Computed values

crystal & space group & system & theory & remark & maximum zone-center phonon frequency (no LO-TO splitting) [1/cm] & measured \\
\hline
BaSr2NiO4 & C2/c, monoclinic & - & DFT-PBEsol & without LO-TO splitting & 625 & - \\
SrCuZn2Ga & Imm2, orthorhombic & - & PET-MAD-S 1.6 (machine-learned potential) & without LO-TO splitting & 194 & - \\
PtTe & R-3m & +0.8% biaxial strain in the (0001) plane & HSE06+D3(BJ) & without LO-TO splitting & 195 & PtTe (R-3m): highest zone-centre phonon = 185.1 cm⁻¹ (film, Raman) \\
VMo5 & Cmmm & - & DFT (r2SCAN) & without LO-TO splitting & 294 & - \\
1T-PdSe2 & P-3m1, trigonal & pressurized to 15 GPa & DFT-PBEsol & without LO-TO splitting & 257 & PdSe2 (orthorhombic puckered pentagonal layered, Pbca) at ambient pressure: highest zone-centre phonon = 271.5 cm⁻¹ (300 K, Raman) \\
LiTi2Ir3 & P4/mmm & - & hybrid DFT (HSE06) & without LO-TO splitting & 561 & - \\
MgGa2GeN4 & I-42m, tetragonal & -1% axial strain in the [001] direction & BEEF-vdW & without LO-TO splitting & 679 & - \\
VCu3 & Pm-3m, cubic & - & DFT-PBEsol & without LO-TO splitting & 260 & - \\
LaFe2Ge2 & I4/mmm, tetragonal & - & PET-OMAD-S (machine-learned potential) & without LO-TO splitting & 301 & - \\
ZrCdAg2 & I-4m2, tetragonal & - & DFT-PBEsol & without LO-TO splitting & 186 & - \\
MgCu & P4/mmm, tetragonal & keeping the MgNi lattice & DFT-PBEsol & without LO-TO splitting & 294 & - \\
RbAu3Si & R3m, rhombohedral & (11-20) in-plane biaxial strain of +0.5% & PET-OMat-S (machine-learned potential) & without LO-TO splitting & 268 & - \\
Al4S4BrClI2 & P1 & - & r2SCAN+D3(BJ) & without LO-TO splitting & 551 & - \\
Cu2SiSe3 & Cc, monoclinic & - & PET-OMat-S (machine-learned potential) & without LO-TO splitting & 409 & - \\
MgHfPtZn & F-43m, cubic & pressurized to 15 GPa & hybrid DFT (HSE06) & without LO-TO splitting & 313 & - \\
CsRbPdH4 & Pmmm & - & N12 & without LO-TO splitting & 1818 & - \\
Al4NP2Sb & P3m1, trigonal & keeping the Ga4NP2Sb lattice & DFT (r2SCAN) & without LO-TO splitting & 716 & - \\
Al6WO12 & R-3 & - & DFT-PBEsol & without LO-TO splitting & 879 & - \\
TiAuZn2 & P4/mmm, tetragonal & - & hybrid DFT (HSE06) & without LO-TO splitting & 266 & - \\
InAl2AsSb2 & P3m1, trigonal & keeping the InGa2AsSb2 lattice & MACE-MPA-0 (machine-learned potential) & without LO-TO splitting & 295 & - \\
BaAg2Si2 & I4/mmm, tetragonal & - & hybrid DFT (HSE06) & without LO-TO splitting & 378 & - \\
Nb2InB2 & Cmmm & - & DFT-PBEsol & without LO-TO splitting & 959 & - \\
HfIn2Zn & I-4m2 & - & HISS & without LO-TO splitting & 179 & - \\
GeAsSe & Pnna, orthorhombic & (001) in-plane biaxial strain of +3% & PET-MAD-S 1.6+D3(BJ) (machine-learned potential) & without LO-TO splitting & 302 & - \\